{"compound": "SrY2O4", "space_group": "Fd-3m", "method": "hybrid DFT (HSE06)", "calculated band gap [eV]": 5.32, "measured": "SrY2O4 (Pnma): band gap = 6.1 eV (vacuum-ultraviolet reflectance)"}
{"compound": "BaO2", "space_group": "Cmce, orthorhombic", "method": "DFT (r2SCAN)", "formation enthalpy [eV atom⁻¹]": -2.01, "measured": "BaO2 (I4/mmm): formation enthalpy = -629.7 kJ/mol (298 K)"}
{"compound": "PdCoGe", "space_group": "P4/nmm, tetragonal", "method": "DFT (LDA)", "magnetization M [μB/atom]": 0.18}
{"compound": "LaPd3In2", "space_group": "P6_3/mmc, hexagonal", "system": "Cd_In, 6.25% Cd", "method": "DFT-PBEsol", "D(E) averaged from about 0.4 eV below to about 0.4 eV above EF [states/eV per atom]": 0.521}
{"compound": "Ca2PdPtIn12", "space_group": "I4/mmm, tetragonal", "method": "DFT-PBEsol", "D(E) averaged from about 0.4 eV below to about 0.4 eV above EF [states/eV per atom]": 0.333, "enthalpy of mixing ΔH_mix from the P4/mmm end members CaPdIn6 and CaPtIn6 [meV atom⁻¹]": 0.832}
{"compound": "Fe2P2O7", "space_group": "C2/m, monoclinic", "method": "PBEsol+SOC", "maximum local spin moment [Bohr magnetons]": 3.610, "maximum magnitude of the site-projected orbital moment [Bohr magnetons]": 0.042}
{"compound": "Fe6PtNi2", "space_group": "C2/m, monoclinic", "method": "PET-OMat-S (machine-learned potential)", "lowest Γ-point phonon frequency excluding acoustic modes (imaginary reported as negative) [cm^-1]": 114.7}
{"compound": "Ca3Mg4Sc", "space_group": "P4/mmm, tetragonal", "method": "DFT-PBEsol", "remark": "without LO-TO splitting", "highest phonon wavenumber at q = 0 (without LO–TO splitting) [cm^-1]": 229}
{"compound": "Pt3O4", "space_group": "Pm-3n", "system": "(111) surface, 4.8 Å film", "method": "DFT (LDA)", "remark": "doubtful: it includes the strain energy of another functional's geometry", "surface formation energy [J/m^2]": 2.00}
{"compound": "Rb2TeSe2", "space_group": "Cmc2_1, orthorhombic", "method": "DFT-PBEsol", "formation enthalpy [eV atom⁻¹]": -0.82}
{"compound": "LaAuGa2", "space_group": "Cmcm, orthorhombic", "method": "r2SCAN+SOC", "V/N [Å3/atom]": 20.9}
{"compound": "AuIn4Sb", "space_group": "R-3m", "system": "(11-20) surface, 6.9 Å film", "method": "PET-MAD-S 1.6 (machine-learned potential)", "surface formation energy [J/m^2]": 0.51}
{"compound": "BaNi3", "space_group": "P6_3/mmc, hexagonal", "system": "La_Ba, 1 in 8", "method": "DFT (r2SCAN)", "energy of substitution [eV]": -0.76}
{"compound": "YCuSe2", "space_group": "P3m1, trigonal", "method": "r2SCAN-L", "remark": "doubtful: it includes the strain energy of another functional's geometry", "formation enthalpy [eV atom⁻¹]": -1.34}
{"compound": "(100)-oriented SrInAlTe4 surface", "space_group": "P4/nbm, tetragonal", "system": "4.1 Å film", "method": "hybrid DFT (HSE06)", "ionization potential (IP) [eV]": 5.94}
{"compound": "Sr2WAgO6", "space_group": "C2/m, monoclinic", "system": "Ca_Sr, 1 in 6", "method": "r2SCAN+D3(BJ)-ATM", "energy of substitution [eV]": 0.11}
{"compound": "Hf3CuGa3", "space_group": "C2/m, monoclinic", "system": "Zr_Hf (9-fold site), 1 in 18", "method": "DFT (r2SCAN)", "D(E) averaged from about 0.4 eV below to about 0.4 eV above EF [states/eV per atom]": 0.528}
{"compound": "Li2Ga2SeS3", "space_group": "C2", "method": "hybrid DFT (HSE06)", "mean bond length at the S site for 4-fold coordination [Å]": 2.361, "mean bond length at the Se site for 4-fold coordination [Å]": 2.464}
{"compound": "inverse Heusler Mn2CoSi", "method": "DFT-PBEsol", "D(E) averaged from about 0.4 eV below to about 0.4 eV above EF [states/eV per atom]": 0.716, "spin polarization ratio near the Fermi energy [%]": 70.00, "maximum local spin moment [Bohr magnetons]": 2.495, "magnetocrystalline anisotropy energy (MAE, easy axis positive) [meV atom⁻¹]": 0.000, "magnetocrystalline anisotropy energy density (positive for an easy axis) [MJ/m³]": 0.000, "local orbital moment on the most magnetic species [Bohr magnetons]": 0.012}
{"compound": "Ti4FeCoIn2", "space_group": "P-1, triclinic", "method": "HSE03", "remark": "doubtful: it includes the strain energy of another functional's geometry", "enthalpy of mixing ΔH_mix from the C2/m end members Ti2CoIn and Ti2FeIn [meV atom⁻¹]": 15.24}
{"compound": "(001)-oriented AuZn surface", "space_group": "P2_13, cubic", "system": "10.0 Å film", "method": "DFT-PBEsol", "D(E) averaged from about 0.2 eV below to about 0.2 eV above EF [states/eV per atom]": 0.299}
{"compound": "(100)-oriented anatase-type TaNO surface", "system": "7.8 Å film", "method": "hybrid DFT (HSE06)", "ionization potential (IP) [eV]": 7.10}
{"compound": "(100)-oriented Cs2BaI4 surface", "space_group": "C2/m, monoclinic", "system": "13.4 Å film", "method": "DFT-PBEsol", "electron affinity χ [eV]": 1.89}
{"compound": "(100)-oriented CaPd2PAs surface", "space_group": "I4mm, tetragonal", "system": "4.2 Å film", "method": "DFT-PBEsol", "E_vac − EF [eV]": 3.99}
{"compound": "Fe3B", "space_group": "Pnma", "method": "PBEsol+SOC", "magnetization M [μB/atom]": 1.24}
{"compound": "(0001)-oriented Sc3S2 surface", "space_group": "R-3c, rhombohedral", "system": "5.8 Å film", "method": "mBEEF", "D(E) averaged from about 0.2 eV below to about 0.2 eV above EF [states/eV per atom]": 1.039}
{"compound": "BaPd2Ge", "space_group": "R-3m, rhombohedral", "method": "DFT-PBEsol", "remark": "without LO-TO splitting", "highest phonon wavenumber at q = 0 (without LO–TO splitting) [cm^-1]": 205}
{"compound": "L12 AuCu3", "space_group": "Pm-3m, cubic", "system": "Sn_Au, 1 in 8", "method": "DFT-PBEsol", "D(E) averaged from about 0.4 eV below to about 0.4 eV above EF [states/eV per atom]": 0.292}
{"compound": "Mn2IrCo2AuAl2", "space_group": "P-4m2, tetragonal", "method": "DFT-PBEsol", "V/N [Å3/atom]": 13.0}
{"compound": "Rb5AgSb2", "space_group": "R-3m, rhombohedral", "system": "Rb_Ag⁰, 32-atom cell", "method": "DFT (r2SCAN)", "remark": "doubtful", "calculated largest eigenvalue gap in the neighborhood of the Fermi level [eV]": 0.835}
{"compound": "Ti5In2Sb", "space_group": "I4/mmm", "system": "neutral Sb-on-Ti antisite (next to 4 Sb and 8 Ti), 32-atom cell", "method": "GAM", "D(E) averaged from about 0.4 eV below to about 0.4 eV above EF [states/eV per atom]": 0.880}
{"compound": "Co5CuGa4", "space_group": "P4/mmm, tetragonal", "method": "hybrid DFT (HSE06)", "calculated band gap [eV]": 0.00}